Calculated properties

ZnSnS₂ (space group #160); rev-vdW-DF2; atomic volume 24.8 Å3/atom
TeSe3 (space group P4/mmm), -0.8% uniaxial strain along [001]; DFT (r2SCAN); atomic volume 24.7 Å3/atom
Ga3AlN4 (space group Pm), at 10 GPa; DFT-PBEsol; atomic volume 10.6 Å3/atom
ZrTiNb2N4 (space group R3m), -2% biaxial strain in the (0001) plane; PET-OMat-S (machine-learned potential); atomic volume 10.8 Å3/atom
TaW₃N₄ (space group #38), +2% (001) biaxial strain; DFT-PBE; atomic volume 10.8 Å3/atom
AlTaO₄ (space group #115), 16 GPa; DFT-PBE; atomic volume 9.4 Å3/atom [lab value: AlTaO4 (C2/m) at ambient pressure: volume = 11.73 Å³/atom (diffraction)]
EuRu2GaAs (space group I4mm), +0.75% biaxial strain in the (001) plane; DFT-PBE; atomic volume 19.0 Å3/atom
CsCl (space group #221), -3% (110) biaxial strain; DFT (LDA); atomic volume 30.2 Å3/atom [lab value: unstrained CsCl (Pm-3m): volume = 35.04 Å³/atom (diffraction)]
NaLaHf₂O₆ (space group #225), 12 GPa; DFT-PBE; atomic volume 13.1 Å3/atom
WMoC (space group I-4m2), +1.6% uniaxial strain along [110]; DFT-PBEsol; atomic volume 12.2 Å3/atom
PtNi₅Al₂ (space group #166), 2 GPa; DFT-PBE; atomic volume 12.0 Å3/atom
MgZn₂S₂Se (space group #156); revPBE; atomic volume 22.8 Å3/atom
Cd₅S₄Se (space group #44), uniaxial strain ε = -1.2% along [001]; Stillinger-Weber (force field); atomic volume 25.2 Å3/atom
Bi₂WO₆ (space group #41), uniaxial strain ε = +0.8% along [001]; SevenNet-0 (machine-learned potential); atomic volume 14.6 Å3/atom [lab value: unstrained Bi2WO6 (Pca21): volume = 13.53 Å³/atom (296 K, diffraction)]
Sn₃GeSi₂N₈ (space group #6); DFT-PBEsol; atomic volume 13.2 Å3/atom
Ge₃C (space group #115), +1.2% (110) biaxial strain; GFN1-xTB (tight binding); atomic volume 18.3 Å3/atom